{"formula": "MoCo2B4", "sg": "Immm", "xc": "GGA-PBE", "lattice parameter a [angstrom]": 3.024, "unit cell dimension b [angstrom]": 3.066, "length of lattice vector c [angstrom]": 12.44, "density ρ [g/cm³]": 7.402, "mean nearest-neighbor separation [angstrom]": 1.936, "separation of the closest pair of atoms [angstrom]": 1.789, "experiment": "a = 3.018, b = 3.079, c = 12.57 Å (diffraction, on the paper's own axes)"}
{"formula": "CsAlO2", "sg": "Fd-3m", "xc": "GGA-PBEsol", "lattice parameter a [angstrom]": 8.120, "experiment": "a = 8.098 Å (diffraction)"}
{"formula": "ZrVN2", "sg": "P-3m1", "case": "under -4.5% of biaxial strain in the (0001) plane (on the ordered crystal's own axes)", "xc": "GGA-PBEsol", "lattice parameter a [angstrom]": 2.804, "length of lattice vector c [angstrom]": 5.669}
{"formula": "In2Ga3AlN6", "sg": "P3m1", "xc": "GGA-PBE", "lattice parameter a [angstrom]": 3.318, "length of lattice vector c [angstrom]": 16.31}
{"formula": "SnGeS4", "sg": "I41/a", "xc": "PBE+D3(BJ)", "lattice parameter a [angstrom]": 5.130, "length of lattice vector c [angstrom]": 21.71}
{"formula": "AlBAs2", "sg": "I212121", "case": "substitutional tellurium impurity at the arsenic site (site 1 of 3), 1 in 16", "xc": "GGA-PBEsol", "lattice parameter a [angstrom]": 5.321, "unit cell dimension b [angstrom]": 5.429, "length of lattice vector c [angstrom]": 20.02, "avg. dopant–NN distance (2 neighbors) [angstrom]": 2.333, "ΔV_atom/V_atom [%]": 1.214}
{"formula": "Si", "sg": "C2/m", "xc": "GGA-PBEsol", "lattice parameter a [angstrom]": 13.82, "unit cell dimension b [angstrom]": 3.846, "length of lattice vector c [angstrom]": 6.333, "density ρ [g/cm³]": 2.232, "mean nearest-neighbor separation [angstrom]": 2.339, "lattice parameter β (conventional cell) [degrees]": 96.75, "experiment": "Si (phase not stated): density 2.33 g/cm³ (p+ diffused layer)"}
{"formula": "MgZn5Te6", "sg": "P1", "case": "substitutional arsenic impurity at the tellurium site (site 6 of 6), 1 in 12", "xc": "GGA-PBEsol", "lattice parameter a [angstrom]": 4.231, "unit cell dimension b [angstrom]": 7.099, "length of lattice vector c [angstrom]": 11.47, "avg. dopant–NN distance (4 neighbors) [angstrom]": 2.471, "ΔV_atom/V_atom [%]": -2.055}
{"formula": "CrMoN2", "sg": "P-3m1", "xc": "GGA-PBE", "remark": "doubtful", "lattice parameter a [angstrom]": 2.794, "length of lattice vector c [angstrom]": 5.395, "density ρ [g/cm³]": 8.010, "mean nearest-neighbor separation [angstrom]": 2.073, "average distance from Cr to its 6 nearest neighbors [angstrom]": 2.041}
{"formula": "ordered Cd0.25Hg0.5Zn0.25Te", "sg": "I-4", "case": "substitutional indium impurity at the cadmium site, 1 in 4", "xc": "GGA-PBEsol", "lattice parameter a [angstrom]": 6.422, "length of lattice vector c [angstrom]": 12.80, "avg. dopant–NN distance (4 neighbors) [angstrom]": 2.853, "ΔV_atom/V_atom [%]": 1.143}
{"formula": "nevskite (BiSe)", "xc": "r2SCAN+D3(BJ)", "lattice parameter a [angstrom]": 4.210, "length of lattice vector c [angstrom]": 23.42, "experiment": "a = 5.99 Å (298 K)"}
{"formula": "NaNCO", "sg": "Cm", "xc": "GGA-PBE", "lattice parameter a [angstrom]": 6.378, "unit cell dimension b [angstrom]": 3.683, "length of lattice vector c [angstrom]": 5.492, "density ρ [g/cm³]": 1.815, "mean nearest-neighbor separation [angstrom]": 1.522, "average distance from Na to its 6 nearest neighbors [angstrom]": 2.503}
{"formula": "InCl", "sg": "Cmcm", "xc": "r²SCAN", "lattice parameter a [angstrom]": 4.293, "unit cell dimension b [angstrom]": 12.33, "length of lattice vector c [angstrom]": 4.445}
{"formula": "CuCoAl2", "sg": "P4/mmm", "xc": "LDA", "lattice parameter a [angstrom]": 2.816, "length of lattice vector c [angstrom]": 5.909}
{"formula": "Cs2SnI6 double perovskite", "xc": "GGA-PBEsol", "lattice parameter a [angstrom]": 11.56, "density ρ [g/cm³]": 4.931, "mean nearest-neighbor separation [angstrom]": 3.142, "average distance from Cs to its 12 nearest neighbors [angstrom]": 4.086, "experiment": "a = 11.628 Å (cubic, powder, 298 K, XRD Rietveld refinement)"}
{"formula": "ordered Cd0.5Zn0.5Te", "sg": "P3m1", "case": "substitutional lithium impurity at the zinc site, 1 in 9", "xc": "GGA-PBE", "lattice parameter a [angstrom]": 4.512, "length of lattice vector c [angstrom]": 7.456, "avg. dopant–NN distance (4 neighbors) [angstrom]": 2.768, "ΔV_atom/V_atom [%]": -0.066}